Calculated properties

Compound & Space group & Functional & Remark & Result & experiment \\
\hline
tetragonal Sr$_{2}$InRuO$_{6}$ (strontium indium ruthenium oxide) & P4$_{2}$/n, no. 86 & HSE06 hybrid DFT & - & calculated least direct gap 2.66 eV & - \\
orthorhombic Zr$_{3}$AlN (zirconium aluminum nitride) & Cmcm, no. 63 & r2SCAN+rVV10 & - & formation energy -1.1 eV/atom & - \\
tetragonal ordered Hg$_{0.5}$Cd$_{0.5}$S & P$\bar{4}$m2, no. 115 & r2SCAN meta-GGA & - & shear modulus 16 GPa; Young's modulus 43 GPa & - \\
rhombohedral CsY$_{3}$As$_{2}$S$_{2}$ & R$\bar{3}$m, no. 166 & r2SCAN meta-GGA & - & formation energy -2.0 eV/atom & - \\
trigonal Mg$_{2}$ZnS$_{2}$Br$_{2}$ & P3m1, no. 156 & r2SCAN+rVV10 & - & exfoliation energy 23.3 meV/Å² & - \\
AuSn2 & Fm-3m & r2SCAN meta-GGA & - & net magnetic moment 0.0 μB/atom & - \\
LiCuAl2 & Cmcm & DFT (PBE) & - & density 3.24 g/cm³; cohesive energy 3.20 eV/atom; states at Fermi level 0.27 per eV per atom & - \\
orthorhombic Rb$_{2}$CeBr$_{5}$ (rubidium cerium bromide) & Pnma, no. 62 & r2SCAN+U & - & volume 35 Å³/atom & - \\
Sc2MnRh5B2 & P4/mbm & r2SCAN meta-GGA & the magnetic order is undecided & largest atomic moment 3.89 μB; magnetisation 0.37 T; size of the spin polarisation at Fermi level 27 %; lead of parallel spins over the best other order 0.0 meV per magnetic atom & - \\
tetragonal KAgO (potassium silver oxide) & P4$_{2}$/mmc, no. 131 & r2SCAN meta-GGA & - & volume 20 Å³/atom & KAgO (I-4m2): volume 22.34 Å³/atom (diffraction) \\
YNi2Be3 & P6/mmm & r2SCAN meta-GGA & - & bulk modulus 128 GPa & - \\
terlinguaite (Hg$_{2}$OCl) & - & HSE06 hybrid DFT & - & calculated least direct gap 2.83 eV; density 8.92 g/cm³; energy above competing phases 23 meV/atom & density 9.31 g/cm³ (terlinguaite, X-ray) \\
cubic lithium orthoplumbate (Li$_{4}$PbO$_{4}$) & P$\bar{4}$3m, no. 215 & DD-r2SCANH with spin-orbit coupling & - & calculated band gap 4.3 eV & - \\
trigonal Ga$_{6}$Al$_{2}$S$_{9}$ (gallium aluminum sulfide) & P3m1, no. 156 & r2SCAN+rVV10 & - & mass that the first step gives off as S 25.3 % & - \\
Nb2V3Si3 & Ibam & r2SCAN meta-GGA & - & formation energy -0.6 eV/atom & - \\
tetragonal K$_{2}$MnCl$_{5}$ (potassium manganese chloride) & P4/mmm, no. 123 & r2SCAN+U+rVV10 & - & largest atomic moment 3.75 μB; magnetisation 0.00 T; lead of parallel spins over the best other order -53 meV per magnetic atom & - \\